Calculated properties

LAK predicts that Pt2GeSi (Pmn21) has a D(E) averaged from about 0.4 eV below to about 0.4 eV above EF of 0.225 states/eV per atom. PBE gives L10 NiFe (P4/mmm) a mean atomic volume of 11.3 Å³/atom. In the lab, it shows a volume of 11.49 Å³/atom (diffraction). PBE gives MgCdTiSnO6 (R3) (remark: doubtful: it includes the strain energy of another functional's geometry) a ΔHf of -2.16 eV per atom. PET-MAD-S 1.6 (machine-learned potential) predicts that Te substituting for As in MgCuAs (P4/nmm) (1 in 8) has a substitution energy E_sub of 0.47 eV. PBE predicts that Sn2GeSiO8 (P2/m) has a harmonic mean of the directional hole effective masses of 1.459 m₀, a Hill shear modulus of 108.9 GPa, a Hill-averaged Young's modulus of 277.4 GPa, a maximum zone-centre phonon frequency ω_max of the modelled cell of 804.1 cm-1, a νH of 0.273 and a longitudinal sound velocity vl (polycrystalline) of 7.598 km/s. r2SCAN+SOC predicts that rock-salt TlBr has a calculated Eg (direct) of 2.357 eV. In experiments on TlBr (Pm-3m), the smallest direct gap is 3.02 eV. PBEsol predicts that Al substituting for Ge (Al_Ge) in NbTi3Si2Ge2 (Pmmm) (doped with 25% aluminum) has a D(E) averaged from about 0.4 eV below to about 0.4 eV above EF of 0.617 states/eV per atom. rev-vdW-DF2 gives Mo4O2Se3Te3 (Pm) a mean atomic volume of 20.3 Å³/atom.